DFT results

We ran HSEsol on a (001)-oriented surface of CaPb₄S₅ (calcium lead sulfide) [Immm] (10.4 Å slab) and found that its calculated smallest direct gap is 1.251 eV. When the (10-10) surface of V2W [P-3m1] (11.0 Å film) is calculated with v2-sregTM, the DOS near EF (about ±0.2 eV) is 1.270 states/eV per atom. When Pt substituting for Ir in La2Ir3Ga [R-3m] (1 in 12) is calculated with BEEF-vdW, the DOS near EF (about ±0.4 eV) is 0.557 states/eV per atom. We ran DFT-PBEsol on aluminum on the molybdenum site (Al_Mo) in D019 Co₃Mo [P6₃/mmc] (25% Al doping) and found that its DOS near EF (about ±0.4 eV) is 1.110 states/eV per atom, its total spin magnetic moment of the cell is 0.000 Bohr magnetons and its largest atomic spin magnetic moment is 0.000 Bohr magnetons. We ran DFT-PBEsol on iron on the platinum site (Fe_Pt) (next to 3 Ag and 9 Pt) in intermetallic Pt₃Ag₂ [P3̄m1] (1/21 substitution) and found that its DOS near EF (about ±0.4 eV) is 0.747 states/eV per atom, its spin polarisation in the vicinity of the Fermi level is -6.16 %, its total spin magnetic moment of the cell is 4.705 Bohr magnetons and its largest atomic spin magnetic moment is 3.313 Bohr magnetons. When CaGeO₃ (calcium metagermanate) [C2/c] is calculated with DFT-PBEsol, the calculated band gap is 3.06 eV. Measurements on ZnMoO4 (P-1) find a volume of 14.27 Å³/atom (diffraction). When ZnMoO₄ (zinc molybdate) [P2/c] is calculated with DFT-PBEsol, the atomic volume is 10.8 Å³/atom. We ran BEEF-vdW on a (100)-oriented surface of B₂NP [P4̄m2] (7.2 Å slab) and found that its CBM depth below vacuum is 4.96 eV.